First-principles data

* hexagonal Zr2HfN (P63/mmc): r2SCAN volume 17.9 Å³ per atom
* pyrite-type platinum diantimonide (Pa-3): PBEsol volume 22.5 Å³ per atom [measured: volume = 22.28 Å³/atom (diffraction)]
* rhombohedral InAlPAs (R3m), +3% biaxial strain in the (0001) plane: PBEsol volume 25.1 Å³ per atom
* tetragonal CuAl3P2Se2 (P-4m2): r2SCAN+rVV10 volume 20.9 Å³ per atom
* tetragonal In4AsPBi2 (I-4): HSE06 volume 32.1 Å³ per atom
* rhombohedral AgCu5 (R32): r2SCAN volume 12.5 Å³ per atom
* orthorhombic BaZn2P2 (Fmmm): HSEsol volume 19.9 Å³ per atom [measured: BaZn2P2 (I4/mmm): volume = 21.37 Å³/atom (diffraction)]
* tetragonal In2Ga5N7 (I-4m2): PET-OMAD-S (machine-learned potential) volume 12.5 Å³ per atom
* Y3Sc2AlN6 (P4/mmm): PBEsol volume 12.5 Å³ per atom
* tetragonal Al5GaSn (P4/mmm): LDA volume 18.4 Å³ per atom
* rhombohedral lead hafnium oxide (R3c): r2SCAN volume 14.2 Å³ per atom [measured: PbHfO3 (Pbam): volume = 14.12 Å³/atom (diffraction)]
* orthorhombic cobaltous oxide (Cmc21): HSE06 (remark: doubtful: it relaxed to a cell whose proportions differ from the given one's by over 8%) volume 11.9 Å³ per atom [measured: CoO (Fm-3m): volume = 9.68 Å³/atom (diffraction)]
* hexagonal Hf2N2Se (P63/mmc): PET-OMat-S (machine-learned potential) volume 15.1 Å³ per atom
* tetragonal ScHfN2 (P4/mmm): PBEsol volume 11.2 Å³ per atom
* orthorhombic GeSi3 (Pmmn): r2SCAN volume 20.7 Å³ per atom
* black orthorhombic caesium lead triiodide, -1% biaxial strain in the (001) plane: r2SCAN volume 46.1 Å³ per atom [measured: unstrained CsPbI3 (Pnma): volume = 44.51 Å³/atom (295 K, diffraction)]
* tetragonal MgZn2O3 (I4/mmm), -0.8% biaxial strain in the (001) plane: rigid-ion Morse (force field) volume 9.1 Å³ per atom
* orthorhombic SnGe4 (Imma), +1.2% biaxial strain in the (100) plane: HSE06 volume 25.7 Å³ per atom
* CaLa2Ga3 (P4/mmm), +2.4% uniaxial strain along [001]: BEEF-vdW volume 26.7 Å³ per atom
* tetragonal MoNi2Zn (P4/mmm): HSE06 volume 12.2 Å³ per atom
* monoclinic Pb4Se5S3 (Cm): HSE06 volume 28.4 Å³ per atom
* cubic SnHfF6 (Fm-3m): PBEsol volume 21.0 Å³ per atom
* cubic Nb3Fe (Fm-3m): HSE06 (remark: doubtful: a missing or small moment may come from starting with too little spin, or none) volume 15.7 Å³ per atom
* orthorhombic gallium mononitride (Cmc21): LDA volume 11.5 Å³ per atom [measured: GaN (P63mc): volume = 11.52 Å³/atom (diffraction)]